Calculated properties

crystal & symmetry & system & functional & remark & result & experiment \\
\hline
Cs2Li2GeO4 & P-1 & (101) surface & DFT-r2SCAN & - & IP 3.80 eV & - \\
Mg4In5Al & P4/m & - & DFT-r2SCAN & - & modulus of elasticity in shear 15 GPa; E 41 GPa & - \\
LiMn$_6$O$_{12}$ & P1, #1 & - & DFT-r2SCAN & - & K$_0$ 64 GPa & - \\
(201)-oriented Zr$_2$Ta$_2$C$_3$ surface & C2/m, #12 & - & DFT-r2SCAN & - & WF 3.70 eV & - \\
HfIr3 & Pm-3m & (211) surface & DFT-r2SCAN & - & WF 4.55 eV & - \\
TlPr3O6 & Cmc21 & (131) surface & DFT-r2SCAN & - & γ$_{surf}$ 1.05 J m⁻² & - \\
FeCo5Ga4 & P4/mmm & - & DFT-r2SCAN & - & E$_p$,mid/E$_p$,max of the three principal plasma energies 1; total solar absorptance of a smooth, flat surface 46 %; light transmittance τ$_v$ of a layer of thickness 10 nm under daylight illumination 22 %; −ε′/ε″ (633 nm) 0.00; R at 633 nm 51 %; polarization contrast in reflectance at 633 nm 2 points & - \\
beta-InSe & P6$_3$/mmc, #194 & - & optB86b-vdW & - & formation energy per atom -0.48 eV/atom & InSe (R3m): formation enthalpy = -118 kJ/mol (at 298 K) \\
ZnAlON & Pmc2$_1$, #26 & - & BSE on r2SCAN & - & X-ray linear dichroism (XLD) at the nitrogen K edge 1.38 Mb; Bethe-Salpeter exciton binding energy E$_b$ of the first N 1s absorption peak -1.5 eV & - \\
Os2NbGa & Fm-3m & (211) surface & DFT-r2SCAN & - & γ$_{surf}$ 2.93 J m⁻² & - \\
NaErMo$_2$O$_8$ & I$\bar{4}$, #82 & - & r2SCANh & without LO-TO splitting & highest Γ-point phonon frequency 916 cm^-1 & - \\
Rb$_2$Zn$_5$As$_4$ & Cmcm, #63 & - & DFT-r2SCAN & - & crystallographic density D$_x$ 5.45 g/cm³; energy relative to competing phases 4 meV per atom; atomisation energy per atom 2.29 eV/atom & - \\
YRhGa$_3$Ge & Cmcm, #63 & spin-orbit: if heavy & DFT-r2SCAN & - & lowest principal value of ρ$_e$-ph at 300 K from r2SCAN with any correction for spin-orbit interaction 19.07 micro-ohm cm; r2SCAN electrical resistivity anisotropy ratio (max/min, including any SOC correction) 1.96; electrical resistivity due to phonon scattering at 77 K in the Ziman approximation, using r2SCAN with any correction for spin-orbit interaction 5.25 micro-ohm cm; (1/ρ)(dρ/dT) of the phonon-limited resistivity at 300 K in r2SCAN with any SOC correction 0.350 % per K; Drude momentum relaxation time of electrons at 300 K in r2SCAN, with any spin-orbit coupling correction included 9.1 fs; intraband plasma energy at the r2SCAN level 4.41 eV & - \\
Sr$_2$Mn$_2$O$_5$ & Pbam, #55 & - & r2SCAN+U & - & modulus of elasticity in shear 81 GPa; E 199 GPa & - \\
half-Heusler YPdSb & F-43m & - & Boltzmann equation in r2SCAN & - & Wigner coherence term as a fraction of the total lattice thermal conductivity at 300 K (r2SCAN, Boltzmann transport) 0.61 %; r2SCAN Boltzmann-transport lattice thermal conductivity anisotropy (highest/lowest direction) at 300 K 1.00; minimum over directions of the lattice thermal conductivity κ$_l$ at 300 K from r2SCAN Boltzmann transport 7.14 W/m·K; mean relative spectral width of the phonon modes at 300 K from Boltzmann transport theory at the r²SCAN level 0.64 %; orientationally averaged κ$_{lat}$ at 300 K from r2SCAN 7.14 W/m·K & thermal conductivity = 2.4 W/(m K) (300 K, lattice part) \\
Tb$_7$Cu$_3$Te$_{12}$ & P1, #1 & - & DFT-r2SCAN & - & mean atomic volume 31.3 Å³/atom & - \\
ZnMnAl$_4$Se$_8$ & P$\bar{4}$, #81 & - & r2SCAN+rVV10 & - & κ-weighted median phonon MFP (r2SCAN, BTE, 300 K) 104.2 nm; Γ$_{4ph}$/Γ$_{total}$ of heat-carrying phonons at 300 K (r2SCAN, BTE) 8.0 % & - \\
Ag2CdSiTe4 & I-42m & - & GLLB-SC & - & computed GLLB-SC direct–fundamental gap difference 0.00 eV & - \\
PaPd12In3 & P4/mmm & - & the bands' velocities (r2SCAN, with PBEsol's spin-orbit correction) & - & plasma energy ħω_p calculated with r2SCAN, including any SOC shift 3.10 eV & - \\
HfAs2 & Pnma & - & r2SCAN+rVV10 & - & crystallographic density D$_x$ 9.77 g/cm³; energy relative to competing phases -36 meV per atom; atomisation energy per atom 5.15 eV/atom; N(E$_F$) 0.09 per eV per atom & - \\
rutile TiO$_2$ & P4$_2$/mnm, #136 & - & DFT-r2SCAN & - & computed Kane energy at the minimum direct band gap 0.00 eV & - \\
MnZnSb & P21/m & - & DFT-r2SCAN & - & maximum magnetic moment on an individual atom 3.69 Bohr magnetons; μ_0M_s 0.00 T; absolute value of the spin polarization at E$_F$ 0.00 %; energy advantage of parallel spin alignment over the best alternative arrangement -20 meV per magnetic atom & - \\
(40$\bar{3}$)-oriented Fe$_8$Al$_2$Ge surface & C2/m, #12 & - & DFT-r2SCAN & - & γ$_{surf}$ 2.05 J m⁻² & - \\
Ba$_3$Mo$_2$O$_7$ & I4/mmm, #139 & - & DFT-PBEsol & - & formation energy per atom -2.54 eV/atom & - \\